Formula, Space group, Case, lab value, Functional, Result
K₂Li₂Be₃F₁₀, P2₁2₁2, -, -, r2SCAN+rVV10, volumetric mass density 2.03 g/cm^3; energy relative to competing phases 49 meV/atom; cohesive energy per atom 4.85 eV atom⁻¹
Li₂CaSnS₄, I4̄2m, -, -, "a learned potential, harmonic, on a structure that the potential relaxed and DFT didn't", "MLIP-predicted lowest ω_opt(Γ) (< 0 if imaginary) 114 cm⁻¹; MLIP highest zone-center phonon frequency without the non-analytical correction 416 cm⁻¹; lowest vibrational wavenumber among modes that double the unit cell (machine-learned force field, negative when imaginary) 46 cm⁻¹; most negative phonon frequency (MLIP, 0 if no imaginary modes) 0 cm⁻¹; highest phonon frequency from a machine-learned interatomic potential 474 cm⁻¹; average phonon frequency from a machine-learning interatomic potential 232 cm⁻¹"
ordered In₀.₅Al₀.₅Sb, P4̄m2, "gap: HSE06, wavelength: 589, thickness: 500", -, "r2SCAN+rVV10 with independent particles and HSE06's gap, where absorption reaches 1 per μm", threshold energy hν for an absorption coefficient of 1 per micron 1.36 eV
Nd2TcN3, Immm, -, -, r2SCAN+rVV10, formation enthalpy -1.3 eV atom⁻¹
PbPo(BO₃)₂, R3̄, -, -, an optimally tuned hybrid with spin-orbit coupling, computed electronic band gap 3.6 eV
CaThP₂, R3̄m, -, -, DFT-HSE06, computed electronic band gap 0.8 eV
TaRh₂B₂, Imm2, -, -, "r2SCAN, from the Fermi surface", average plasma frequency ω_p 3.41 eV
YTiSi₃, P6₃/mmc, -, -, "phonons alone in r2SCAN, at 300 K", electronic mean free path ℓ at T = 300 K calculated with r²SCAN 12.5 nm
ZrBeSi, P6₃/mmc, -, -, DFT-PBEsol, bulk resistivity at room temperature 15 μΩ-cm
Ti(N3)Cl3, P-1, -, -, r2SCAN+D4, cell volume per atom 20 Å^3/atom
PtB, P3̄m1, -, PtB (P63/mmc): volume = 9.91 Å³/atom (diffraction), DFT-r2SCAN, cell volume per atom 12 Å^3/atom
Nb₂CSb₂, R3̄m, -, -, "r2SCAN, for the best-conducting or the mean polarisation", lowest plasmon energy (best-conducting or mean polarization) 18.07 eV
K2Pd(CN)4, P-1, -, -, "HSE06, of the electrons alone, at long wavelengths", birefringence 0.206; RI 1.461
PbReO₄I, R3, -, -, DFT-HSE06, computed direct gap E_g^dir 3.38 eV
stannite Cu₂CdSiTe₄, I4̄2m, -, -, DFT-r2SCAN, cell volume per atom 28 Å^3/atom
TiTa₂W, F4̄3m, -, -, r2SCAN+rVV10, volumetric mass density 14.60 g/cm^3; energy relative to competing phases 106 meV/atom; cohesive energy per atom 7.45 eV atom⁻¹; density of states at the Fermi energy 1.40 per eV per atom